Computed values

When ABW-type RbAlSiO4 is calculated with diffusion Monte Carlo on cohesion (with LDA's fixed nodes), the cohesive energy by diffusion Monte Carlo is 5.985 eV per atom.

We ran DFT (r2SCAN) on the Mn2Rh(105) surface in I4/mmm and found that its surface energy is 2.0 J/m2.

When Ra2Ag2O5 in Pna21 is calculated with r2SCAN+U+rVV10, the shear modulus is 15 GPa and the Young's modulus is 41 GPa.

When double perovskite LiPr2OsO6 is calculated with DFT (r2SCAN), the volume is 12 Å³/atom.

We ran G₀W₀@r2SCAN (with r2SCAN's spin-orbit coupling added) on Sr2WO5 in C2/m and found that its computed least direct gap by G0W0 with spin-orbit coupling is 4.66 eV and its computed excess of the least direct gap over the band gap by G0W0 with spin-orbit coupling is 0.00 eV.

When monoclinic Ga2S3 in Cc is calculated with G₀W₀@r2SCAN, the least direct gap by G0W0 from r2SCAN is 3.35 eV and the excess of the least direct gap over the band gap by G0W0 from r2SCAN is 0.00 eV. Experimentally, it has a band gap of 3.2 eV.

We ran r2SCAN+U+rVV10 on NiSeO3 in Pnma and found that its largest atomic moment is 1.71 μB, its magnetisation is 0.00 T and its lead of parallel spins over the best other order is -20.7 meV per magnetic atom. As measured, it has an ordered moment of 2.11 μB (for Ni, 2.3 K, neutron powder diffraction).

When Bi3ScO6 in R-3 (start: r²SCAN) is calculated with G₀W₀@r2SCAN, the least direct gap by G0W0 from r2SCAN is 3.26 eV and the excess of the least direct gap over the band gap by G0W0 from r2SCAN is 0.06 eV.

We ran HSE06 fit to orders on Li8Mn5O10 in P1 (transition: Néel) and found that its mean-field Néel temperature by the fit to orders in HSE06 is 146 K, its Curie-Weiss temperature by the fit to orders in HSE06 is -136 K, its magnon bandwidth by the fit to orders in HSE06 is 20 meV and its magnon speed by the fit to orders in HSE06 is 2.9 km/s.

When NaNi4H8 in C2/m is calculated with DFT (r2SCAN), the density is 3.60 g/cm³, the energy above competing phases is 3 meV/atom, the cohesive energy is 3.05 eV/atom and the states at Fermi level is 0.21 per eV per atom.

When the Ca2As3(001) surface in P2/c is calculated with DFT (r2SCAN) (remark: perhaps lowered by a distortion), the surface energy is 0.6 J/m2.

When V3W3Si2 in Pmm2 (double counting: fixed, bands: pbesol, kelvin: 600) is calculated with PBEsol+DMFT at 600 K with a fixed double counting, paramagnetic, the paramagnet's gap by DMFT is 0.0 eV, the mass enhancement by DMFT is 1.14, the electronic heat capacity coefficient γ by DMFT, per formula unit is 8.5 mJ/(mol K²), the lasting local moment by DMFT is 0.11 μB and the instantaneous local moment by DMFT is 1.833 μB.

We ran DFT (r2SCAN) on Sc5Ni2Bi in I4/mcm (remark: the magnetic order is undecided) and found that its largest atomic moment is 0.18 μB, its magnetisation is 0.08 T, its size of the spin polarisation at Fermi level is 27 % and its lead of parallel spins over the best other order is 0.0 meV per magnetic atom.

We ran r2SCAN+U on Mn2FeTaO6 in R3 and found that its computed least direct gap is 1.92 eV and its computed band gap with spin-orbit coupling is 1.89 eV.

When Cs2RuO4 in Pnma is calculated with PBEsol+DMFT at 600 K, paramagnetic, the largest instantaneous local moment along one axis by DMFT is 1.95 μB, the paramagnet's largest lasting local moment along one axis by DMFT is 1.27 μB and the gap of the paramagnet by DMFT is 0.0 eV.

We ran r2SCAN+rVV10 on CaPbTe2 in P4/nmm and found that its density is 6.27 g/cm³ and its cohesive energy is 3.78 eV/atom.

We ran DFT (r2SCAN) on Ca2Hf3O8 in C2/m and found that its shear modulus is 55 GPa and its Young's modulus is 144 GPa.

When SrFeSbO5 in C2/c is calculated with r2SCAN+U, the formation energy is -2.2 eV/atom.

We ran DFT (r2SCAN) on the elpasolite Na2LiAlH6(111) surface and found that its ionization energy is 4.0 eV.

We ran DFT (r2SCAN) on the NbGaGe(010) surface in Cmcm and found that its work function is 4.2 eV.

We ran DFT (r2SCAN) on Ti6PdIn in Pm-3 and found that its volume is 17 Å³/atom.

When the TiMnSn4(0001) surface in P6222 is calculated with DFT (r2SCAN), the surface energy is 0.7 J/m2.

When Na2HgGeSe4 in I-42m is calculated with DFT (r2SCAN), the shear modulus is 11 GPa and the Young's modulus is 30 GPa.

When Fe2BiO in I41/amd is calculated with DFT (r2SCAN), the net magnetic moment is 0.0 μB/atom.

We ran r2SCAN+DMFT at 600 K, paramagnetic on NbMoO4 in Cmmm (double counting: following, kelvin: 600) and found that its paramagnet's largest lasting local moment along one axis by DMFT is 2.64 μB.

When La3Al5O12 in Ia-3d is calculated with DFT (r2SCAN), the electronic permittivity by r2SCAN is 3.56.

When Zr4FeRh in I422 is calculated with DFT (r2SCAN), the formation energy is -0.3 eV/atom.

When the ordered Mg0.25Zn0.75O(105) surface in I4/mmm is calculated with DFT (r2SCAN), the surface energy is 1.2 J/m2.

When BaZn2O3 in Cmc21 is calculated with DFT (r2SCAN), the density is 5.87 g/cm³, the energy above competing phases is 8 meV/atom and the cohesive energy is 4.30 eV/atom.

When ADP (NH6PO4) in I-42d is calculated with hybrid DFT (HSE06), the computed band gap is 7.4 eV. Experimentally, NH6PO4 (I-42d) has an optical gap of 6.8 eV (approximate one-photon absorption edge).

When CdAsP in I212121 is calculated with r2SCAN, at 300 K with vibrations, the volume at 300 K with vibrations by r2SCAN is 24.08 Å³ per atom.

When V2RuN in P63/mmc is calculated with DFT (r2SCAN), the bulk modulus is 289 GPa.